First-principles data

1. FeGa (P6/mmm): DFT (PBEsol) (remark: without LO-TO splitting) highest zone-center phonon frequency 312 cm-1
2. Ga₃K₃S₃SeTe₂ (P31m): r²SCAN+D3(BJ) (remark: without LO-TO splitting) highest zone-center phonon frequency 315 cm-1
3. RuTa (Pnma): DFT (r2SCAN) formation energy -0.29 eV/atom
4. CuNScY₂ (P4/mmm): optB88-vdW (remark: doubtful: it includes the strain energy of another functional's geometry) formation energy -0.89 eV/atom
5. HfS₃SeTi (Cm): HISS theoretical smallest direct gap 1.288 eV
6. B₂Co₂Y (Fddd): DFT (r2SCAN) volume 11.9 Å³/atom; vs experiment: B2Co2Y (I4/mmm): volume 11.84 Å³/atom (diffraction)
7. AuCu₂In₃Ni₃Pd₃ (P1̄): DFT (r2SCAN) volume 14.6 Å³/atom
8. KMnS2 (I-4m2): PBEsol+SOC (remark: not the ground state) density of states within about 0.2 eV of the Fermi level 0.397 states/eV per atom, largest spin moment on one atom 3.533 μB, largest orbital moment on one atom, in size 0.004 μB
9. Rb2SrO2 (P-3m1): DFT (PBEsol) elastic constant C33 4.31 GPa, elastic constant C44 0.40 GPa, Poisson's ratio (Hill average) 0.253
10. Al2BP3 (P3m1), +2% uniaxial strain along [0001]: hybrid DFT (HSE06) theoretical band gap 1.70 eV
11. AlNbTiW (P4mm): PET-MAD-S 1.6 (machine-learned potential) formation energy -0.22 eV/atom
12. MoNb₂Zn (P4/mmm): MACE-MPA-0 (machine-learned potential) bulk modulus 171 GPa
13. GaHKP (P3m1): DD-RSH-CAM theoretical smallest direct gap 3.101 eV
14. trigonal barium disilicide, +2.4% [0001] uniaxial strain: DFT (PBEsol) (remark: without LO-TO splitting) highest zone-center phonon frequency 415 cm-1; vs experiment: BaSi2 (orthorhombic, Pnma): highest zone-centre phonon 486 cm⁻¹ (film, Raman microscopy)
15. PdSn₂ (Fm3̄m): hybrid DFT (HSE06) elastic constant C44 23.43 GPa, Poisson's ratio (Hill average) 0.378, longitudinal speed of sound in a polycrystal 3.809 km/s, transverse speed of sound in a polycrystal 1.686 km/s, elastic Debye temperature 200.7 K; vs experiment: PdSn2 (tetragonal, I41/acd): Debye temperature 172.2 K (calorimetric, low-temperature heat capacity)
16. Au₄BiIn₂P (I4/mmm): hybrid DFT (HSE06) (remark: doubtful: it relaxed to a cell whose proportions differ from the given one's by over 8%) density of states within about 0.2 eV of the Fermi level 0.301 states/eV per atom
17. CuTa₂ (I4/mmm), lattice fixed to that of Ta₂Pt: HSE12s (remark: without LO-TO splitting) highest zone-center phonon frequency 185 cm-1
18. Co₄MoTi₅ (P4/mmm), +1.5% (110) biaxial strain: DFT (r2SCAN) density of states within about 0.2 eV of the Fermi level 1.018 states/eV per atom, energy relative to the unstrained cell 4.664 meV/atom, mean in-plane stress, positive in tension 3.661 GPa
19. Ru2Pt3 (R-3m), +0.8% biaxial strain in the (0001) plane: DFT (PBEsol) density of states within about 0.2 eV of the Fermi level 1.075 states/eV per atom, energy relative to the unstrained cell 3.601 meV/atom, mean in-plane stress, positive in tension 4.801 GPa
20. Zr2RuSi2 (Immm): DFT (LDA) density of states within about 0.2 eV of the Fermi level 0.585 states/eV per atom
21. Al₃Ga₂P₂Sb₃ (R3m), pressurized to 6 GPa: PET-OMAD-S (machine-learned potential) volume 23.1 Å³/atom
22. C₂InO₆Rb (R3̄): DFT (r2SCAN) density 3.768 g/cm³, mean distance to the nearest neighbour 1.530 Å, lattice constant a 4.985 Å, lattice constant c 19.68 Å, mean distance from the In site to its 6 nearest neighbours 2.156 Å
23. C₂Si₂V₃W (P3m1): hybrid DFT (HSE06) (remark: doubtful: it includes the strain energy of another functional's geometry) formation energy -0.48 eV/atom
24. Ga₂In₃Sb₅ (Cm): DFT (r2SCAN) volume 32.5 Å³/atom